Simulation summary

SnZnCu2S4 in I-4, tetragonal by DFT-r2SCAN -> calculated band gap 0.44 eV
Y2C electride in R-3m by DFT-PBEsol -> net magnetic moment μ 0.12 μB per atom
h-InTbO3 by B3LYP -> lattice parameter a 6.372 Å, cell parameter along the c axis 12.371 Å; vs expt.: a = 6.309, c = 12.307 Å (273 K, diffraction)
tetragonal InTlSe2, r2SCAN+rVV10 optimized structure by HSE06 with spin-orbit coupling -> calculated band gap 0.89 eV; vs expt.: band gap = 1.21 eV (single crystal, indirect)
M'-type TaYO4 by BLYP -> ΔEf -3.43 eV atom⁻¹; vs expt.: formation enthalpy = -2067 kJ/mol (M' monoclinic, powder, 298 K, oxide melt solution calorimetry with literature oxide enthalpies)
KInTe2O6 in Pnma, orthorhombic by MS2 -> atomic volume 16.2 Å^3/atom; vs expt.: volume = 16.01 Å³/atom (298 K, diffraction)
scheelite-type MoSrO4, r²SCAN-relaxed geometry by PBE0 -> calculated Eg^dir 6.02 eV
claudetite (As2O3) in P21/c by DFT-r2SCAN -> lattice parameter a 4.584 Å, b lattice parameter 13.166 Å, cell parameter along the c axis 6.822 Å, interaxial angle β 127.60 °; vs expt.: a = 4.546, b = 13.001 Å (X-ray diffraction, on the paper's own axes)